First-principles data

formula  space group  case  functional  remark  result  observed
CrF3  R-3c, No. 167  nonmagnetic calculation  DFT (PBEsol)  -  unit-cell edge length a 5.013 Å; c-axis lattice parameter 13.05 Å; theoretical density 3.824 g/cc; mean nearest-neighbour (NN) spacing 1.878 Å  CrF3 (VF3 type, R-3c): a = 4.989, c = 13.219 Å; CrF3 (rhombohedral, R-3c): density = 3.8 g/cm³
Sb2S3  R-3m, No. 166  -  PBE+D3(BJ)  without LO-TO splitting  maximum zone-center phonon frequency (no LO-TO splitting) 286 cm^-1  -
ZrTa2C3  P-3m1  -  PET-OMAD-S (machine-learned potential)  -  min. optical phonon freq. at Γ (imag. as negative) 110.1 cm^-1  -
delta-MoN  P63mc, No. 186  biaxially strained by +1.6% in the (0001) plane  DFT (PBEsol)  -  volume 10 Å³ per atom  unstrained MoN (P63mc): volume = 10.01 Å³/atom (diffraction)
NbHf2TaGe4  Pmmm, No. 47  with the lattice vectors of TaHf2NbSi4  DFT (PBEsol)  -  mean nearest-neighbour (NN) spacing 2.624 Å; mean distance between the germanium site and the 12 closest atoms 2.868 Å  -
HfAl2CaO6  P4/mmm, No. 123  -  DFT (PBEsol)  -  electron band mass 0.55 m_0  -
HfCoCsF7  Cmcm, No. 63  -  PBE+U  -  formation energy from the elements -3.4 eV/atom  -
CuSbSeTe  P3m1, No. 156  -  SevenNet-l3i5 (machine-learned potential)  -  formation energy from the elements -0.1 eV/atom  -
LuAl3O6  R3  -  DFT (PBE)  doubtful  directionally averaged hole effective mass (harmonic mean) 2.286 m_0  -
Ga2In2P3Sb  Amm2, No. 38  +3% shear, axes [001] and [010]  DFT (PBEsol)  -  E(ε) − E(0) 2.944 meV/atom; shear stress τ 1.270 GPa  -
Sn2S3Se  Pm, No. 6  -  DFT (LDA)  -  volume 23 Å³ per atom  -
Mn9Cr3Pr2P7  P-6, No. 174  -  DFT (PBE)  -  unit-cell edge length a 9.509 Å; c-axis lattice parameter 3.630 Å  -